First-principles data

Al2 Ga1 Sb3 in #119 | PET-OMAD-S (machine-learned potential) | cell volume per atom: 28.9 Å3/atom
δ-Pd₂Al₃ | LDA | cell volume per atom: 15.4 Å3/atom
β-LiAg in #221 | LAK | cell volume per atom: 16.7 Å3/atom; vs experimental value: volume = 15.90 Å³/atom (diffraction)
Cu in #225 | LDA | cell volume per atom: 10.9 Å3/atom; vs experimental value: volume = 11.49 Å³/atom (180 K, diffraction)
diamond cubic Sn, (111) plane strained biaxially by +2.4% | PBE | cell volume per atom: 37.8 Å3/atom; vs experimental value: unstrained Sn (Fd-3m): volume = 34.19 Å³/atom (diffraction)
AlB2-type TiB₂, pressurized to 7.5 GPa | PBE | cell volume per atom: 8.3 Å3/atom; vs experimental value: TiB2 (P6/mmm) at ambient pressure: volume = 8.59 Å³/atom (diffraction)
N3 Nb1 Ta2 in #187 | LDA | cell volume per atom: 10.4 Å3/atom
AlBN2 in R3m, +1.5% biaxial strain in the (0001) plane | PET-OMat-S (machine-learned potential) | cell volume per atom: 8.5 Å3/atom
Ni1 Sc1 in #221, pressurized to 12 GPa | r2SCAN+rVV10 | cell volume per atom: 14.2 Å3/atom; vs experimental value: Ni1 Sc1 (Pm-3m) at ambient pressure: volume = 15.94 Å³/atom (diffraction)
Ge1 Mg1 Sr1 in #187 | PBEsol | cell volume per atom: 27.5 Å3/atom
chalcopyrite LiGaTe₂ in #122 | PBEsol | cell volume per atom: 29.4 Å3/atom
antifluorite Li₂Se, -0.8% [001] uniaxial strain | PBEsol | cell volume per atom: 17.4 Å3/atom; vs experimental value: unstrained Li2Se (Fm-3m): volume = 18.05 Å³/atom (diffraction)
Al2 As2 Ga1 P1 in #156 | GFN1-xTB (tight binding) | cell volume per atom: 22.2 Å3/atom
lonsdaleite Ge | GFN1-xTB (tight binding) | cell volume per atom: 24.3 Å3/atom; vs experimental value: Ge (Fd-3m): volume = 22.64 Å³/atom (298 K, diffraction)
CsCl-type GaRu | PET-OMAD-S (machine-learned potential) | cell volume per atom: 13.3 Å3/atom; vs experimental value: volume = 13.64 Å³/atom (diffraction)
Mo2NbCN2 in P3m1 | PET-OMat-S (machine-learned potential) | cell volume per atom: 10.6 Å3/atom
ordered InP₀.₇₅Sb₀.₂₅ in #215 | GFN1-xTB (tight binding) | cell volume per atom: 28.2 Å3/atom
Al1 C2 Nb1 in #187 | PBEsol+SOC | cell volume per atom: 10.7 Å3/atom
Pt2Ga3 in P-3m1 | PBEsol | cell volume per atom: 16.3 Å3/atom; vs experimental value: volume = 15.95 Å³/atom (diffraction)
Heusler TiRu₂Al in #225 | MACE-MPA-0 (machine-learned potential) | cell volume per atom: 14.3 Å3/atom
Al1 Ga2 P2 Sb1 in #119 | PET-OMAD-S (machine-learned potential) | cell volume per atom: 22.8 Å3/atom
A15 Ta₃Au | PET-OMat-S (machine-learned potential) | cell volume per atom: 17.9 Å3/atom; vs experimental value: volume = 17.78 Å³/atom (diffraction)
Na2 O1 in #225 | SCAN | cell volume per atom: 13.7 Å3/atom; vs experimental value: volume = 14.25 Å³/atom (diffraction)
rhombohedral BaTiO3 in R3m | PBE | cell volume per atom: 13.4 Å3/atom; vs experimental value: volume = 12.85 Å³/atom (diffraction)